Computed values

1. Ti9O2N8 in R-3m: r²SCAN calculated electronic band gap 0.00 eV
2. Mg2Ti3O8 in P4332, (100) surface: r²SCAN specific surface energy 1.09 J m⁻²
3. GdLuO3 in R-3: r²SCAN site magnetic moment (max.) 6.84 μB, magnetic polarization J 0.00 T, ferromagnetic stabilization energy relative to the lowest competing magnetic order -3 meV per magnetic atom
4. Sc2RhGa in Fm-3m, neutral Ga vacancy, Ga-rich: r²SCAN E_f 1.36 eV
5. CuAlSi2As4 in No. 82: r²SCAN mean atomic volume 21.0 Å³ per atom
6. KAlSi in P4/nmm, (001) surface: r²SCAN specific surface energy 0.10 J m⁻²
7. Mg2TiRu2 in I4/mmm: r²SCAN mean atomic volume 16.0 Å³ per atom
8. AgAl5S8 in No. 111: HSE calculated smallest direct gap 3.24 eV, calculated E_g^SOC 2.92 eV
9. CaPbMgTe3 in P3m1: r²SCAN total magnetic moment per atom 0.00 μB per atom
10. MnAlN2 in No. 122: r²SCAN (remark: the magnetic order is undecided) total magnetic moment per atom 0.00 μB per atom
11. HfW8 in No. 139: r²SCAN K_0 285 GPa
12. Ca4NiAu7 in No. 1, (10-1) surface, NSP calculation: r²SCAN specific surface energy 0.71 J m⁻²
13. ZnBeSi2N4 in No. 7: HSEsol calculated electronic band gap 6.16 eV
14. GdLu7Mo12O48 in No. 1: HSE calculated electronic band gap 4.56 eV
15. CeThO4 in No. 164: r2SCAN+rVV10 mean atomic volume 13.9 Å³ per atom
16. Zr2TaSi in No. 86, (001) surface: r²SCAN WF 3.83 eV
17. Mg3RuI8 in No. 166: HSE06+D3 calculated smallest direct gap 2.59 eV, mass per unit volume 5.32 g cm⁻³, signed distance to the hull of all other phases (positive above) 0 meV atom⁻¹
18. SrY2Co2Si3O12 in No. 142, point defect V_O (q = 0): r2SCAN+U ΔM_tot per vacancy 0.00 μB
19. CuAu-ordered GaAlAs2 in No. 115: r2SCAN+rVV10 heat of formation -0.52 eV/atom
20. CrB6O12 in No. 148: HSE calculated electronic band gap 2.46 eV
21. Li5TiN3 in No. 44: r2SCANh total magnetic moment per atom 0.00 μB per atom
22. CaY7Si8Te24 in No. 146: r²SCAN mean atomic volume 34.8 Å³ per atom
23. La4Ni3O8 (La438) in No. 139: r2SCAN+U mean atomic volume 13.9 Å³ per atom; vs experiment: volume 13.72 Å³/atom (diffraction)
24. RbBaScMoO6 in No. 216, (110) surface: r²SCAN specific surface energy 1.00 J m⁻²
25. GdLuGaAlO6 in No. 2: HSE ε_∞ 3.92, lowest zone-centre optical mode frequency 89 1/cm, highest Γ-point phonon frequency including LO–TO splitting 716 1/cm
26. TiSi2N4 in No. 164: r2SCAN+rVV10 heat of formation -1.39 eV/atom
27. GdO (gadolinium monoxide) in No. 164: r2SCAN+rVV10 shear modulus G 39 GPa, modulus of elasticity 103 GPa
28. MgZnAl2GeTe3 in No. 4: HSE calculated smallest direct gap 1.98 eV, mass per unit volume 4.29 g cm⁻³, signed distance to the hull of all other phases (positive above) 38 meV atom⁻¹
29. CaNi4B in No. 191, (10-11) surface, NSP calculation: r²SCAN WF 3.59 eV
30. NH4Cd2F5 in No. 62: r²SCAN K_0 62 GPa
31. LiBi7Ni3SeO24 in No. 3: r2SCAN+U shear modulus G 62 GPa, modulus of elasticity 162 GPa
32. RuSi (ruthenium monosilicide) in No. 63: HSE calculated electronic band gap 0.00 eV; vs experiment: RuSi (P213): band gap 0.31 eV (activated resistivity)